DFT results

CsTlSe (C2/m) by GGA-PBEsol => hole mass (harmonic mean over directions) 1.742 m_e, shear modulus (Hill average) 3.67 GPa, Young's modulus (Hill average) 10.21 GPa, Poisson's ratio (Hill average) 0.393, longitudinal speed of sound in a polycrystal 1.895 km/s
HfNiCuAl (Imm2) by r2SCAN+rVV10 => density of states within about 0.4 eV of the Fermi level 0.427 states/eV per atom
ZrSiO4 (I41/amd), +2% biaxial strain in the (110) plane by GGA-PBEsol => volume 11.1 Å³ per atom [measured: unstrained ZrSiO4 (I41/amd): volume 10.97 Å³/atom (diffraction)]
3R-MoSe2 (#160), -3% [11-20] uniaxial strain, lateral dimensions fixed by HSE06+D3 => computed smallest direct gap 2.203 eV, energy relative to the unstrained cell 12.42 meV/atom, uniaxial stress, positive in tension -6.670 GPa [measured: unstrained MoSe2 (2H, P63/mmc): smallest direct gap 1.69 eV (single crystal, 77 K, A exciton series limit, E perpendicular to c, exciton absorption series)]
Ba1 Pb1 Sr1 (#216) by HSE => volume 47.6 Å³ per atom
wolframite-type InVO4 (P2/c) by PBEsol+DMFT => largest lasting moment of a d shell in the paramagnet 0.000 μB, largest instantaneous moment of a d shell 1.453 μB
Sr2NiAl2Ga (P-6m2), on the lattice of Sr2PdAl2Ga by BLYP => density of states within about 0.2 eV of the Fermi level 0.760 states/eV per atom
M'-GdTaO4 by HSE => largest spin moment on one atom 6.940 μB
Al5N2P2Sb (R3m) by r²SCAN (remark: doubtful) => density of states within about 0.2 eV of the Fermi level 0.186 states/eV per atom
Al2Sc2Zr (I4/mmm) by HSE => computed band gap 0.00 eV
C4 Cs1 N3 (#2) by LDA => hole mass (harmonic mean over directions) 3.507 m_e
Co4 Ni1 (#87) by r2SCAN+rVV10 => density of states within about 0.4 eV of the Fermi level 0.891 states/eV per atom, spin polarisation near the Fermi level -71.28 %, largest spin moment on one atom 1.943 μB
F1 Mg1 O2 Sb1 (#11), ε_[001] = +2%, uniaxial by BEEF-vdW => energy relative to the unstrained cell 1.134 meV/atom, uniaxial stress, positive in tension 1.312 GPa
Ba2TiSnO6 (Fm-3m) by PET-OMat-S (machine-learned potential) => volume 13.9 Å³ per atom
Hg7Se5Te2 (R-3m) by HSE => computed band gap 0.00 eV
half-Heusler TiPtGe (F-43m), +1% uniaxial strain along [001] by SOGGA11 (remark: without LO-TO splitting) => highest zone-center phonon frequency 248 cm⁻¹
InGa2Al3As4Sb2 (Cm), -1.5% uniaxial strain along [100] by HISS => computed band gap 1.23 eV
As3 In5 P2 (#119) by vdW-DF2 (remark: without LO-TO splitting) => highest zone-center phonon frequency 272 cm⁻¹
Zn3HgS4 (P-43m) by LAK => computed band gap 2.12 eV
Ag1 Ba2 Cu1 (#160) by TPSS => density of states within about 0.2 eV of the Fermi level 0.695 states/eV per atom, mean Fermi velocity 3.572 10⁵ m/s
MgAg2GeS4 (I-42m) by GGA-PBEsol => computed band gap 0.76 eV
TaSiTe (P4/nmm) by SCAN+rVV10 => density of states within about 0.4 eV of the Fermi level 0.413 states/eV per atom
Ag2 In1 Mg1 Zr8 (#139) by GGA-PBEsol (remark: doubtful: it relaxed to a cell whose proportions differ from the given one's by over 8%) => elastic constant C33 104.7 GPa, elastic constant C44 53.91 GPa, Poisson's ratio (Hill average) 0.359, longitudinal speed of sound in a polycrystal 4.203 km/s, transverse speed of sound in a polycrystal 1.970 km/s, elastic Debye temperature 239.1 K
Co4Ni2AlIn5 (I4/mmm) by r²SCAN (remark: doubtful: the cells may be in different spin or electronic states, so their differences needn't come from the stated change) => volume 14.3 Å³ per atom
Cu1 Sb2 Te2 Tl3 (#115) by r²SCAN => volume 34.5 Å³ per atom
Ga1 Hf3 Ni2 (#123) by HISS => computed band gap 0.00 eV
Au4 Hg2 La5 Y1 (#107) by GGA-PBEsol => lowest optical phonon at the zone centre (negative if imaginary) 16.74 cm⁻¹
O1 Rb6 Te2 (#164) by SevenNet-l3i5 (machine-learned potential) => elastic constant C44 5.84 GPa, highest zone-centre vibration of the computed cell 228.3 cm⁻¹, Poisson's ratio (Hill average) 0.311, longitudinal speed of sound in a polycrystal 2.603 km/s, transverse speed of sound in a polycrystal 1.362 km/s, elastic Debye temperature 134.4 K
PbO2 (I41/amd), +3% biaxial strain in the (100) plane, other dimensions held by WC => computed band gap 0.00 eV [measured: unstrained PbO2 (β, P42/mnm): optical gap 1.7 eV]
Ba2 In2 Sr1 (#164) by r²SCAN (remark: doubtful) => resistivity at 300 K 111.8 μΩ cm
Sb2 Te5 (#43) by GGA-PBEsol => hole mass (harmonic mean over directions) 0.322 m_e
Au6 Li1 Pd1 (#139) by r²SCAN => formation energy -0.20 eV per atom